{"compound": "TiCo", "space_group": "Pm-3m", "method": "RPBE", "remark": "doubtful", "net magnetization [μB/atom]": 0.39}
{"compound": "CoNi3O6", "space_group": "R3", "method": "DFT (PBE)", "net magnetization [μB/atom]": 0.30}
{"compound": "NiCo", "space_group": "Fd-3m", "system": "(001) surface, 6.9 Å slab", "method": "DFT (PBEsol)", "remark": "doubtful", "net magnetization [μB/atom]": 1.25}
{"compound": "FeCo", "space_group": "Cmmm", "system": "(010) surface, 10.0 Å slab", "method": "DFT (PBE)", "net magnetization [μB/atom]": 2.17}
{"compound": "rutile VO2", "method": "PW91", "net magnetization [μB/atom]": 0.33}
{"compound": "NbRuBa2O6", "space_group": "P4/mmm", "method": "r2SCAN meta-GGA", "net magnetization [μB/atom]": 0.12}
{"compound": "ZrCrCN", "space_group": "P3m1", "system": "(11-20) surface, 9.1 Å film", "method": "DFT (PBEsol)", "net magnetization [μB/atom]": 0.12}
{"compound": "Co4MoNb", "space_group": "F-43m", "method": "r2SCAN meta-GGA", "net magnetization [μB/atom]": 1.27}
{"compound": "bcc Fe", "system": "(111) surface, 4.0 Å slab", "method": "DFT-LDA", "net magnetization [μB/atom]": 2.41}
{"compound": "MnSb4", "space_group": "P-1", "method": "DFT (PBEsol)", "net magnetization [μB/atom]": 0.43}
{"compound": "CuInF4", "space_group": "Cmmm", "method": "r2SCAN meta-GGA", "net magnetization [μB/atom]": 0.03}
{"compound": "NiCoFe2", "space_group": "P4/mmm", "method": "DFT-LDA", "net magnetization [μB/atom]": 1.93}
{"compound": "Ta2FeTiBa4O12", "space_group": "I4/mmm", "method": "r2SCAN meta-GGA", "net magnetization [μB/atom]": 0.21}
{"compound": "RuMnLaSi2", "space_group": "I-4m2", "system": "(100) surface, 4.1 Å slab", "method": "WC", "net magnetization [μB/atom]": 0.70}
{"compound": "Ni6AlSi", "space_group": "P4/mmm", "method": "WC", "net magnetization [μB/atom]": 0.09}
{"compound": "Cu5Pt3Co4", "space_group": "Pmm2", "method": "DFT (PBE)", "net magnetization [μB/atom]": 0.63}
{"compound": "CoFe2Mn", "space_group": "P4mm", "system": "(110) surface, 6.0 Å slab", "method": "DFT (PBE)", "remark": "doubtful", "net magnetization [μB/atom]": 2.29}
{"compound": "Bi2MnTe4", "space_group": "R-3m", "method": "vdW-DF-C09", "net magnetization [μB/atom]": 0.71}
{"compound": "VHfSe4", "space_group": "C2/m", "method": "HSE06 hybrid DFT", "net magnetization [μB/atom]": 0.20}
{"compound": "MnCoBaGe2", "space_group": "Fdd2", "system": "(010) surface, 5.3 Å slab", "method": "r2SCAN meta-GGA", "net magnetization [μB/atom]": 0.87}
{"compound": "Pd2CoFe", "space_group": "Pmmm", "system": "(110) surface, 8.8 Å slab", "method": "DFT-LDA", "net magnetization [μB/atom]": 1.38}
{"compound": "anti-ThCr2Si2-type Ce2BiO2", "space_group": "I4/mmm", "system": "(101) surface, 7.7 Å film", "method": "DFT (PBE)", "net magnetization [μB/atom]": 0.25}
{"compound": "NiPt2Pd", "space_group": "Pmmm", "method": "DFT (PBE)", "net magnetization [μB/atom]": 0.41}
{"compound": "Mn2NiAu", "space_group": "P4/mmm", "method": "DFT (PBE)", "net magnetization [μB/atom]": 2.12}
{"compound": "TiCrSb2", "space_group": "P-3m1", "system": "(11-20) surface, 8.1 Å film", "method": "DFT (PBE)", "net magnetization [μB/atom]": 0.76}
{"compound": "CoMnP", "space_group": "Pnma", "method": "PW91", "net magnetization [μB/atom]": 0.94, "measured": "net moment = 1.01 μB/atom (from the magnetisation)"}
{"compound": "Ni2CoFe", "space_group": "Pmmm", "system": "(110) surface, 6.0 Å slab", "method": "DFT (PBEsol)", "net magnetization [μB/atom]": 1.45}
{"compound": "VTiTe4", "space_group": "P2/m", "system": "sheet, 1-layer slab", "method": "PBE+D3(BJ)", "net magnetization [μB/atom]": 0.22}
{"compound": "VSnS3Se", "space_group": "P21/m", "system": "sheet, 2 layers", "method": "DFT-LDA", "net magnetization [μB/atom]": 0.09}
{"compound": "L12 FeNi3", "system": "(111) surface, 4.1 Å slab", "method": "vdW-DF-cx", "net magnetization [μB/atom]": 1.19}
{"compound": "Ni4HfAs2", "system": "(001) film, ≈8-Å-thick layer with the outermost Ni substituted by Fe, indices in the ordered crystal's lattice basis", "method": "r2SCAN+rVV10", "net magnetization [μB/atom]": 0.90}
{"compound": "1T-CrTe2", "system": "sheet, layer count 2", "method": "optB88-vdW", "net magnetization [μB/atom]": 0.83}